Calculated properties

Cs1 Pb1 Sc1 Te3 [P2_1/m] by r2SCAN+rVV10 => volume per atom 37.7 A^3/atom
Au12 Pd3 Pt1 [P4/mmm] by r²SCAN => volume per atom 16.8 A^3/atom
Cr1 O6 Y2 [I-42m] by r²SCAN => volume per atom 13.5 A^3/atom
Cu2 La1 Zn1 [R3m] by r²SCAN => volume per atom 19.5 A^3/atom
Hf2NiSi2 [P4/mbm] by r²SCAN => volume per atom 15.5 A^3/atom
C5H10ClN3 [P2_12_12_1] by r2SCAN+rVV10 => volume per atom 9.1 A^3/atom; vs lab value: volume 9.40 Å³/atom (100 K, diffraction)
Tb2Tl [Pmmn] by r²SCAN => volume per atom 28.2 A^3/atom; vs lab value: Tb2Tl (P63/mmc): volume 27.81 Å³/atom (diffraction)
Br6 Ni1 Sr2 [P2_1/c] by r2SCAN+U+rVV10 => volume per atom 28.4 A^3/atom
C1 Na2 Ni1 O7 S1 [P2_1/m] by r2SCAN+U => volume per atom 12.6 A^3/atom
Cs2 F12 K1 Mn3 [C2/c] by r2SCAN+U => volume per atom 16.6 A^3/atom
La1 Mg4 Sr1 [F-43m] by r²SCAN => volume per atom 29.7 A^3/atom
Ba10 N9 O21 Ta10 [Pmmm] by r²SCAN => volume per atom 13.8 A^3/atom